First-principles data

crystal  symmetry  theory  result  expt.
BaN8Si6  No. 44  DFT-HSE06  calculated smallest valence-to-conduction band separation at the same k-point 4.93 eV  -
CsSO3F  P21/c  DFT-HSE06  calculated smallest valence-to-conduction band separation at the same k-point 7.60 eV  -
Ga2S5Sn2  No. 33  DFT-HSE06  calculated smallest valence-to-conduction band separation at the same k-point 2.40 eV; bandgap calculated with spin–orbit coupling (SOC) 2.27 eV  Ga2S5Sn2 (orthorhombic): band gap = 2.02 eV
AlCdSSb  No. 24  DFT-HSE06  calculated smallest valence-to-conduction band separation at the same k-point 1.37 eV; crystallographic density D_x 4.44 g/cm³; E_hull (compound itself excluded from the hull) 55 meV per atom  -
Hg6Sb5Br7  Pa-3  DFT-HSE06  calculated smallest valence-to-conduction band separation at the same k-point 1.98 eV  -
Cd2P3SbSn2  No. 5  DFT-HSE06  calculated smallest valence-to-conduction band separation at the same k-point 0.75 eV  -
dolomite (C2CaMgO6)  -  DFT-HSE06  calculated smallest valence-to-conduction band separation at the same k-point 7.73 eV; crystallographic density D_x 2.85 g/cm³; E_hull (compound itself excluded from the hull) -4 meV per atom  density = 2.85 g/cm³ (dolomite, 298 K)
Ba3Mo2O7  No. 139  HSEsol  calculated smallest valence-to-conduction band separation at the same k-point 1.29 eV; bandgap calculated with spin–orbit coupling (SOC) 1.21 eV; crystallographic density D_x 6.91 g/cm³; E_hull (compound itself excluded from the hull) -13 meV per atom  -
CsCuLa2Se4  No. 63  DFT-HSE06  calculated smallest valence-to-conduction band separation at the same k-point 1.95 eV; crystallographic density D_x 5.36 g/cm³; E_hull (compound itself excluded from the hull) -18 meV per atom  -
AgZnGaS3  C2221  DFT-HSE06  calculated smallest valence-to-conduction band separation at the same k-point 2.44 eV  -
CuGaSeS  I212121  DFT-HSE06  calculated smallest valence-to-conduction band separation at the same k-point 1.74 eV; bandgap calculated with spin–orbit coupling (SOC) 1.72 eV  CuGaSeS (I-42d): band gap = 2.08 eV (experimental value quoted from Samanta), optical gap = 1.92 eV (absorption)
K2Pb2O3  I213  DFT-HSE06  calculated smallest valence-to-conduction band separation at the same k-point 2.36 eV; bandgap calculated with spin–orbit coupling (SOC) 1.66 eV  -
BaN6  No. 11  DFT-HSE06  calculated smallest valence-to-conduction band separation at the same k-point 5.12 eV; bandgap calculated with spin–orbit coupling (SOC) 5.12 eV; crystallographic density D_x 3.18 g/cm³; E_hull (compound itself excluded from the hull) 103 meV per atom  density = 3.22 g/cm³
corundum-type Mg4O9Ta2  -  DFT-HSE06  calculated smallest valence-to-conduction band separation at the same k-point 6.03 eV; bandgap calculated with spin–orbit coupling (SOC) 5.97 eV; crystallographic density D_x 6.20 g/cm³; E_hull (compound itself excluded from the hull) -28 meV per atom  -
F6Mg2Mn  No. 162  r²SCAN+U+rVV10  calculated smallest valence-to-conduction band separation at the same k-point 4.95 eV  -
AgIn2SbTe2  I-4m2  DFT-HSE06  calculated smallest valence-to-conduction band separation at the same k-point 0.45 eV  -